First-principles data

the learned potential PET-MAD, at its own relaxed structure and not DFT's predicts that RuPdPt7Pb [I4/mmm] has a MLIP-relaxed volume of 15.85 Å³ per atom, a MLIP formation energy (MLIP-relaxed structures) of -0.068 eV/atom and a machine-learned force field energy above the hull of competing phases at MLFF-optimised geometries of 24 meV per atom.
r²SCAN gives magnesium orthotitanate (Mg2TiO4) [#62] a calculated direct gap Eg^dir of 4.97 eV.
r2SCAN+rVV10 gives BiAuSe2 [P-3m1] a mean atomic volume of 24.5 Å³ per atom.
r²SCAN predicts that Cr3GeC [#221] has a magnetization M of 0.00 μ_B/atom.
In experiments on BiPO4 (P21/m), the density is 6.323 g/cm³. GGA-PBE predicts that high-temperature monoclinic bismuth phosphate has a theoretical density of 5.94 g cm⁻³, a formation energy ΔEcp relative to the most competing phases of -82 meV per atom and an energy of cohesion of 5.01 eV/atom.
r2SCAN+rVV10 predicts that GaVO4 [I41md] has a formation energy from the elements of -2.29 eV/atom.
r²SCAN gives PaGe3 [#221] a calculated energy gap of 0.00 eV.
r²SCAN predicts that IrCd2 [#123] has a theoretical density of 11.02 g cm⁻³ and a density of states at the Fermi energy of 0.37 per eV per atom.
r²SCAN gives SrIr3Ge2 [#191] a theoretical density of 12.63 g cm⁻³, an energy of cohesion of 5.71 eV/atom and a density of states at the Fermi energy of 0.39 per eV per atom.
r2SCAN+U gives Hg2Mn3O8 [C2/m] a formation energy from the elements of -1.42 eV/atom.
r²SCAN predicts that CaPt4Be4 [P42/n] has a calculated energy gap of 0.00 eV.
r2SCAN+rVV10 gives Ta5C2PCl [#164] a mean atomic volume of 14.7 Å³ per atom.
r2SCAN+U gives CuMnF4 [#14] a theoretical density of 4.38 g cm⁻³ and a formation energy ΔEcp relative to the most competing phases of -3 meV per atom.
Experiment gives Pd2Si (P-62m) a volume of 13.94 Å³/atom (diffraction) and a formation enthalpy of -240 kJ/mol (298 K). RPBE gives hexagonal palladium silicide (compare: elements) a V_RPBE of 14.73 Å³ per atom and a formation energy computed using the RPBE functional of -0.660 eV/atom.
r²SCAN gives Li4Ba3Si2N6 [C2/m] a mean atomic volume of 13.4 Å³ per atom.
r2SCAN+U gives La2NiRuO6 [#148] a magnetization M of 0.00 μ_B/atom.